Simulation summary

- MnBiSbTe4, 2D slab, +1.2% equibiaxial in-plane strain: hybrid DFT (HSE06) max. atomic spin moment m_s 4.463 μB
- Ni2TlGaO5 [Cmcm]: DFT (r2SCAN) max. atomic spin moment m_s 1.690 μB
- BaSrMnSnO6 [P3m1, trigonal]: DFT (PBEsol) max. atomic spin moment m_s 2.474 μB
- cubic perovskite LaCrO3: LAK (remark: not the ground state) max. atomic spin moment m_s 2.742 μB; vs experimental value: LaCrO3 (Pnma): ordered moment 2.49 μB (powder, for Cr, neutron diffraction)
- MgCd2CoO4 [Cm], -4.5% uniaxial strain along [001]: HSEsol max. atomic spin moment m_s 2.430 μB
- NbTi3O8 [C2/m, monoclinic], ε_[100] = -2.4%, uniaxial: DFT (PBE) max. atomic spin moment m_s 0.116 μB, total energy per atom referenced to zero strain 2.669 meV atom⁻¹, σ (uniaxial, tension positive) -3.175 GPa
- ReCr2O6 [P42/mnm]: DFT (r2SCAN) max. atomic spin moment m_s 2.910 μB; vs experimental value: ordered moment 1.63 μB (for Cr, 2 K, neutron powder diffraction)
- K14Fe2O9 [P1, triclinic]: PBE+U max. atomic spin moment m_s 4.150 μB
- AgCrS2 [R3m, rhombohedral], ferromagnetic (10-10) sheets with alternating magnetization: DFT (PBEsol) max. atomic spin moment m_s 2.637 μB, E − E(FM start) -16.55 meV per Cr atom; vs experimental value: AgCrS2 (R3m): ordered moment 2.66 μB (for Cr, at 1.5 K, by neutron diffraction, on a powder)
- CoCr2O4 [F-43m], -2.25% biaxial strain in the (111) plane: DFT (PBEsol) max. atomic spin moment m_s 2.680 μB
- GdAgS2 [R3m, rhombohedral], ε_biax = -3.6% in the (0001) plane: LAK max. atomic spin moment m_s 6.738 μB
- Ba5V2SbO10 [Cm, monoclinic]: DFT (r2SCAN) max. atomic spin moment m_s 1.690 μB
- Cs2MnNiI6 [P-3m1, trigonal], ε_[1-100] = -2.4%, uniaxial: DFT (PBE) max. atomic spin moment m_s 4.300 μB, total energy per atom referenced to zero strain 1.189 meV atom⁻¹, σ (uniaxial, tension positive) -0.383 GPa
- Li7Mn4RhO12 [C2]: rSCAN max. atomic spin moment m_s 3.647 μB
- Ba2V2O7 [Cmcm]: DFT (r2SCAN) max. atomic spin moment m_s 0.000 μB
- Mg23Eu6C [Fm-3m]: PBE+U max. atomic spin moment m_s 6.750 μB
- Cd3Fe3VO8 [C2/m, monoclinic]: DFT (r2SCAN) max. atomic spin moment m_s 3.730 μB
- ZrReCo [Amm2]: DFT (PBE) max. atomic spin moment m_s 0.000 μB
- VHfZrNbO8 [I-4]: DFT (LDA) max. atomic spin moment m_s 1.561 μB
- HfVO4 [Pc, monoclinic]: DFT (r2SCAN) max. atomic spin moment m_s 1.016 μB
- NaMnAs [P4/nmm, tetragonal], under biaxial strain of +2.4% in the (110) plane, other dimensions fixed: TASK max. atomic spin moment m_s 4.061 μB; vs experimental value: unstrained NaMnAs (P4/nmm): ordered moment 4.01 μB (powder, for Mn, 14 K, neutron diffraction)
- EuBaHfTiO6 [F-43m, cubic], ε_biax = -3% in the (001) plane: DFT (r2SCAN) max. atomic spin moment m_s 6.510 μB
- CaMgMn2Bi4 [Pmm2, orthorhombic], at 4 GPa: DFT (PBEsol) max. atomic spin moment m_s 3.341 μB
- Pb2TiRuO6 [Pmm2]: DFT (r2SCAN) max. atomic spin moment m_s 1.101 μB